DFT results

HgMg2O3 in Cm / PBE / average volume per atom: 13.9 Å3/atom
ReTiPb₂O₆ in Fm3̄m / MACE-MPA-0 (machine-learned potential) / average volume per atom: 13.0 Å3/atom
cubic perovskite strontium zirconate, at 7.5 GPa / LAK (remark: doubtful) / directionally averaged hole effective mass (harmonic mean): 1.267 m₀
cubic perovskite potassium manganese fluoride, ε_biax = +2% in the (001) plane / BLYP / highest spin magnetic moment among all atomic sites: 4.477 Bohr magnetons [experiment: unstrained KMnF3 (perovskite, Pm-3m): ordered moment 5.1 μB (for Mn, neutron diffraction)]
VCrLa₂O₆ in R3̄ / PBEsol+U (remark: not the ground state) / density of states within about 0.2 eV of the Fermi energy: 0.472 states/eV per atom / spin polarization near the Fermi level: 100 % / highest spin magnetic moment among all atomic sites: 2.875 Bohr magnetons
Zn₂MgO₃ in P3̄m1, ε_biax = +1.5% in the (0001) plane / HSE06@PBE / theoretical bandgap: 3.65 eV [experiment: Zn2MgO3 (alloy, P63mc): band gap 3.99 eV (film, optical transmission)]
Mo2ReS3Se3, sheet, -0.75% biaxial strain in its plane / r2SCAN+rVV10 (remark: doubtful) / work function: 4.14 eV
chalcopyrite copper gallium telluride, ε_biax = -1.6% in the (001) plane / PW91 / energy relative to the unstrained structure: 3.173 meV per atom / mean in-plane normal stress in the tension-positive convention: -1.183 GPa